trigonal SnGe$_6$Pb (P3m1), +2.25% biaxial strain in the (0001) plane; AM05; atomic volume: 28 A^3/atom
tetragonal titanium vanadium silicide (TiV$_4$Si$_3$) (I4/mcm), +2.4% biaxial strain in the (001) plane, other dimensions held; r²SCAN; mean nearest-neighbour distance: 2.489 Å; smallest first-neighbour distance of silicon: 2.343 Å; maximum distance from Si to its first-shell neighbors: 2.754 Å
orthorhombic CaMgAsBr (Pmm2); GGA-PBE (remark: doubtful: it relaxed to a cell whose proportions differ from the given one's by over 8%); formation energy: -1.1 eV atom⁻¹
trigonal ordered In$_{0.5}$Al$_{0.5}$N (P3m1), +1% biaxial strain in the (0001) plane; LAK; conduction-band effective mass: 0.19 m₀
modified spinel dimagnesium silicate; GGA-PBEsol; atomic volume: 10 A^3/atom; vs lab value: volume 9.61 Å³/atom (diffraction)
tetragonal chromium iron aluminum germanide (CrFeAl$_2$Ge$_2$) (P$\bar{4}$m2), +1% biaxial strain in the (100) plane; GGA-PBEsol; lattice constant c: 5.804 Å; crystal density: 5.789 g/cm3; mean nearest-neighbour distance: 2.508 Å; smallest first-neighbour distance of aluminum: 2.550 Å; maximum distance from Al to its first-shell neighbors: 2.758 Å; ε$_{zz}$ (z normal to the (100) plane): -0.779 %
trigonal Ge$_2$SbPTe$_5$ (P3m1); DFT-LDA; atomic volume: 26 A^3/atom
orthorhombic barium zirconium titanium oxide (Ba$_2$ZrTiO$_6$) (Pmm2); r²SCAN (remark: doubtful: it includes the strain energy of another functional's geometry); formation energy: -3.5 eV atom⁻¹
ordered In<sub>0.5</sub>Ga<sub>0.5</sub>AlO<sub>3</sub> (R3, #146), -3% strain applied along the [11-20] axis; MACE-MPA-0 (machine-learned potential); atomic volume: 10 A^3/atom
Mo4Se7Te (Cm), +2% uniaxial strain along [001], other dimensions held; PET-OMat-S+D3(BJ) (machine-learned potential); energy difference ΔE with respect to the unstrained lattice: 4.201 meV per atom; tension-positive uniaxial stress: 3.184 GPa
Ag3Cu3Sn2 (R3m); GGA-PBE; N(E) within ~0.2 eV of E$_F$: 0.232 states/eV per atom
trigonal ordered Ga$_{0.5}$Al$_{0.5}$N (P3m1); GGA-PBEsol; computed energy band gap: 2.7 eV
hexagonal gallium(III) nitride, +2% uniaxial strain along [1-100]; GGA-PBE; a: 3.263 Å; lattice constant c: 5.228 Å; crystal density: 5.845 g/cm3; mean nearest-neighbour distance: 1.974 Å; smallest first-neighbour distance of nitrogen: 1.974 Å; maximum distance from N to its first-shell neighbors: 1.984 Å; vs lab value: GaN (wurtzite, P63mc): a = 3.189, c = 5.186 Å (single crystal, 5e+19 carriers per cm³, 298 K, platelets grown at high pressure, high free-electron concentration, X-ray diffraction); unstrained GaN (P63mc): density 6.1 g/cm³ (298 K)
Mn3Sn (P63/mmc), +1% biaxial strain in the (0001) plane; MACE-MPA-0 (machine-learned potential); atomic volume: 14 A^3/atom
tetragonal TlSbO$_2$ (P4mm), -1.5% biaxial strain in the (001) plane; GGA-PBE; computed lowest direct bandgap: 1.532 eV
rhombohedral SnZnSSe (R3m); MACE-MPA-0 (machine-learned potential) (remark: doubtful: it relaxed to a cell whose proportions differ from the given one's by over 8%; without LO-TO splitting); highest Γ-point phonon frequency: 299 cm⁻¹